- TaS2 (R-3m), at 6 GPa: DFT-LDA R(589 nm) 36.72 %, refractive index n (λ = 589 nm) 1.603, imaginary refractive index (589 nm) 1.832, refractive index n (λ = 193 nm) 2.592, imaginary refractive index (193 nm) 2.392
- Mg2Pb3S3Se2 (R-3m): PET-OMat-S (machine-learned potential) lowest optical-branch frequency at the BZ center (negative for an imaginary mode) 33.61 cm⁻¹
- CSe2 (Pa-3): r2SCAN+rVV10 formation energy 0.68 eV/atom
- YNi2Ge2 (P4/nmm): r2SCAN+rVV10 formation energy -0.74 eV/atom
- NiTi2Te4 (C2/m): N12 formation energy -0.62 eV/atom
- HfZrV6Ge4 (Amm2), +2.4% biaxial strain in the (001) plane, other dimensions held: GGA-PBEsol (remark: doubtful: the average over energy may be far from the value at the Fermi level itself, and can even change the other way) DOS near E_F (about ±0.4 eV) 0.637 states/eV per atom
- Ba2SrIrO6 (Fm-3m): HSE theoretical band gap 1.55 eV
- V4Fe5Ga (P4/mmm): WC V/N 11.6 Å³ per atom
- MoPd7 (I4/mmm): rev-vdW-DF2 DOS near E_F (about ±0.2 eV) 0.930 states/eV per atom
- MgTa3Fe8 (R3m): EAM (force field) lowest optical-branch frequency at the BZ center (negative for an imaginary mode) 98.00 cm⁻¹
- CsCuGeF6 (P312): GGA-PBEsol lowest optical-branch frequency at the BZ center (negative for an imaginary mode) -53.76 cm⁻¹
- AuAl8 (I4/mmm): r²SCAN DOS near E_F (about ±0.2 eV) 0.306 states/eV per atom
- C6H10O3 (P3_2), at 8 GPa: r2SCAN+D3(BJ) ΔV/V -23.25 %
- Ti2Cu3Ag3 (Pmm2), -1.2% biaxial strain in the (001) plane: MACE-MPA-0 (machine-learned potential) energy relative to the unstrained structure 2.650 meV per atom, mean in-plane stress σ_∥ (positive = tensile) -2.350 GPa
- Ti2NbAl5 (I4/mmm): GGA-PBEsol DOS near E_F (about ±0.2 eV) 0.627 states/eV per atom
- ZrTi3Se12 (Cm), +0.5% uniaxial strain along [100]: r2SCAN+D3(BJ) V/N 22.3 Å³ per atom
- Ta2PdS6 (C2/m), +3% biaxial strain in the (100) plane, other dimensions held: HSE06+D3(BJ) theoretical band gap 0.59 eV; vs observed: Ta2PdS6 (C2/m): band gap 0.82 eV (nanostructure, 3 layers)
- NaFeAlH6 (P312), +1.5% biaxial strain in the (0001) plane, other dimensions held: B3LYP theoretical direct band gap 3.460 eV
- WN (C2/m): LAK (remark: doubtful: it includes the strain energy of another functional's geometry) ΔE (vs. P63mc phase) 0.38 meV per atom
- Hf3Sn (Cmcm): HSE DOS near E_F (about ±0.2 eV) 0.512 states/eV per atom
- modified spinel Mg2SiO4: rigid-ion Morse (force field) V/N 9.9 Å³ per atom; vs observed: volume 9.61 Å³/atom (diffraction)
- Cu3Co4Ni5 (Pmm2), at 15 GPa: GGA-PBEsol V/N 10.0 Å³ per atom
- CsAg2OCl (P4/mmm): GGA-PBEsol formation energy -0.60 eV/atom
- LuRu2BP (Cmcm): PBEsol+U+SOC DOS near E_F (about ±0.2 eV) 0.448 states/eV per atom